First-principles data

With r2SCAN, we obtain for MgGa2Se3Te in C2 a computed electronic band gap of 1.90 eV.

Calculations on the RuCo2GeSi2(110) surface in P4mm (8.1 Å thick film) with HSE06 yield a computed electronic band gap of 0.00 eV.

With HSE06, we obtain for the MgScIrNi(110) surface in F-43m (11.0 Å thick film) a computed electronic band gap of 0.00 eV.

Calculations on the AuCu3-type UIr3(111) surface (9.2 Å thick film) with HSEsol yield a computed electronic band gap of 0.00 eV. Measurements on bulk UIr3 (AuCu3 type, Pm-3m) find a band gap of 0 eV (a metal, no gap).

With HSE06, we obtain for the (100) surface of In4GaNAs4 in I-4 (4.5 Å film) a computed electronic band gap of 0.72 eV.

With PBEsol, we obtain for LiFeCl4 in I-4 a computed electronic band gap of 1.19 eV.

With HSE06, we obtain for the AuIn2SnBi(11-20) surface in P3m1 (9.0 Å thick film) a computed electronic band gap of 0.00 eV.

With HSE06, we obtain for a (11-20) surface slab of Mn2ZnC (ca. 8 Å thick, in the ordered crystal's own setting, outermost Mn sites occupied by Fe) a computed electronic band gap of 0.00 eV.

With r2SCAN+D3(BJ), we obtain for Lu2In4C3At6 in C2/m a computed electronic band gap of 0.00 eV.

Calculations on NbB in Fm-3m with HSE06 yield a computed electronic band gap of 0.00 eV. As measured, NbB (Cmcm) has a band gap of 0 eV (a metal, no gap).

With LDA, we obtain for KFeO3 in R-3m a computed electronic band gap of 0.00 eV.

Calculations on the MgNi2Al(110) surface in Fm-3m (8.3 Å thick film) with LDA yield a computed electronic band gap of 0.00 eV.